Calculated properties

Co2Au5Si (space group #55) by HSE06 → average DOS within approximately ±0.4 eV of the Fermi level 0.307 states/eV per atom, degree of spin polarisation around E_F -24.56 %, largest local spin magnetic moment μ_spin 1.863 Bohr magnetons
TiIrNi2Ge2 (space group #99) by r2SCAN-L → average DOS within approximately ±0.2 eV of the Fermi level 1.048 states/eV per atom
ErTiSi (space group #129), ε_biax = +1.6% in the (110) plane by PBEsol → largest local spin magnetic moment μ_spin 2.578 Bohr magnetons, ⟨σ_∥⟩ (tension positive) 2.337 GPa [experimental value: ErTiSi (P4/nmm): ordered moment 8.4 μB (for Er, give or take 0.5, at 2 K, by neutron diffraction, on a powder)]
ullmannite-type IrBiSe by HSE06 → calculated lowest direct band-gap energy E_dir 1.656 eV
Ag2HfTeO6 (space group #146) by MGGAC → electron effective mass m* 0.37 m0
C5H4P2O3Te2 (space group #2) by LDA → V/N 13.8 Å³ per atom
Sr3HfTiO7 (space group I4mm) by HSE06 → calculated E_gap 3.35 eV
K2NbVS4 (space group #187) by PBEsol → calculated lowest direct band-gap energy E_dir 0.432 eV
V2MoO8 (space group #12) by r²SCAN → V/N 12.5 Å³ per atom [experimental value: V2MoO8 (Cmm2): volume 13.18 Å³/atom (diffraction)]
Mo4AlGeC2 (space group #187), ε_biax = -2.4% in the (10-10) plane by PET-OMat-S (machine-learned potential) → V/N 13.1 Å³ per atom
Fe5Co6In (space group Immm) by r²SCAN → V/N 12.0 Å³ per atom
C12H8Br2AuN4 (space group #2) by r2SCAN+D3(BJ) → V/N 12.5 Å³ per atom
Zr4CN (space group #65) by r²SCAN → average DOS within approximately ±0.2 eV of the Fermi level 0.570 states/eV per atom
Hf4Co (space group #72) by r²SCAN → V/N 19.7 Å³ per atom
RuNi3Co2 (space group #156) by BLYP → average DOS within approximately ±0.2 eV of the Fermi level 1.426 states/eV per atom, degree of spin polarisation around E_F -47.17 %, largest local spin magnetic moment μ_spin 1.740 Bohr magnetons
Ca4Mn3Zn (space group #25) by SevenNet-0 (machine-learned potential) (remark: doubtful: it relaxed to a cell whose proportions differ from the given one's by over 8%) → bulk modulus B 21 GPa